First-principles data

Within HSE06+D3, YMnTe₃ (P2/m) is found to have a computed lowest direct bandgap of 0.72 eV and a density of 5.71 g/cm3. Within hybrid DFT (HSE06), Mn₂GaAl(AsO₄)₄ (P1̄) is found to have a Young's modulus calculated with HSE06 of 143 GPa, an elastic shear modulus of 57.7 GPa, a HSE06 bulk modulus of 90 GPa and an isotropic aggregate Poisson's ratio of 0.236. Within hybrid DFT (HSE06), K₃Mg₃Mn₂Zn₇P₉ (P3m1) is found to have a computed lowest direct bandgap of 1.14 eV. A (001) slab of Cr₂Se₂IBr (Imm2) was studied in r²SCAN+rVV10, where its surface formation energy equals 0.38 J/m². MoFeSi (Pnma) was studied in DFT (r2SCAN), where its mean atomic volume equals 13.1 Å³/atom. CuAlCrO₄ (Imma) was studied in r²SCAN+U, where its site magnetic moment (max.) equals 2.40 Bohr magnetons, its magnetization equals 0.34 T and its magnetic energy difference ΔE = E_other − EFM (lowest-energy other order) equals -78 meV per magnetic atom. Cr₄Pd (I4/m) was studied in optB86b-vdW, where its ΔHf equals 0.15 eV atom⁻¹. HfFe₃Ag₂As₄ (R3̄m) was studied in r²SCAN+rVV10, where its mean atomic volume equals 17.4 Å³/atom. Within DFT (r2SCAN), Li₂GeIrO₆ (P2/c) is found to have a site magnetic moment (max.) of 0.87 Bohr magnetons, a magnetization of 0.00 T and a magnetic energy difference ΔE = E_other − EFM (lowest-energy other order) of -152 meV per magnetic atom. Within DFT (r2SCAN), a (112) slab of CoNiB (Pnma) is found to have a surface formation energy of 2.38 J/m². WIr (Pnma) was studied in DFT (r2SCAN), where its mean atomic volume equals 14.9 Å³/atom. Measurements on WIr (Pmma) find a volume of 14.78 Å³/atom (diffraction). Within DFT (r2SCAN), Ge3MoN4 (R3m) is found to have a density of 6.10 g/cm3, an energy relative to the most stable decomposition products of 135 meV atom⁻¹, a cohesive energy of the solid of 4.68 eV atom⁻¹ and a density of states at the Fermi level of 0.09 per eV per atom. CaCO3 (C2221) was studied in DFT (r2SCAN), where its density equals 3.30 g/cm3, its energy relative to the most stable decomposition products equals 299 meV atom⁻¹ and its cohesive energy of the solid equals 5.78 eV atom⁻¹. Experiment gives CaCO3 (R-3c) a cohesive energy of 2850 kJ/mol (standard enthalpy of atomisation). Experiment gives CaCO3 (trigonal (marble), R-3c) a density of 2.71 g/cm³. A (100) slab of Cr₂Se₂S (Pbcn) was studied in r²SCAN+rVV10, where its ionization energy equals 5.10 eV. Within r²SCAN+U, Ac₂FeAlO₆ (P4/nbm) is found to have a net spin moment of 0.00 μ_B/atom. Within DFT (r2SCAN), TiTa₂VCr₅ (Imm2) is found to have a ΔHf of 0.00 eV atom⁻¹.